Sm2O2(CO3) (Cmcm, orthorhombic) by r2SCAN meta-GGA -> bulk modulus 137 GPa
KTh2(PO4)3 (R-3c, rhombohedral), (01-12) facet by r2SCAN meta-GGA (remark: may be polar) -> surface energy 0.9 J/m2
InGaN2 (P-4m2, tetragonal), (101) facet by r2SCAN meta-GGA (remark: may be polar) -> surface energy 1.9 J/m2
TaAgAu (P4/nmm, tetragonal), (001) facet, slab: large by RPBE -> adsorption energy of O by RPBE 2.00 eV
Ca6TiO8 (Fm-3m, cubic) by HSE06 hybrid DFT -> calculated band gap 5.2 eV
LiLa4Au2As8 (P1, triclinic) by r2SCAN meta-GGA -> shear modulus 38 GPa, Young's modulus 96 GPa
YCo4Al (Cmmm, orthorhombic) by r2SCAN meta-GGA -> magnetic moment 0.0 μB/atom [measured: YCo4Al (alloy, P6/mmm): saturation moment per atom = 0.7 μB (4 K, magnetisation to 9 T)]
K2Au3Te3 (Fdd2, orthorhombic) by r2SCAN meta-GGA -> bulk modulus 36 GPa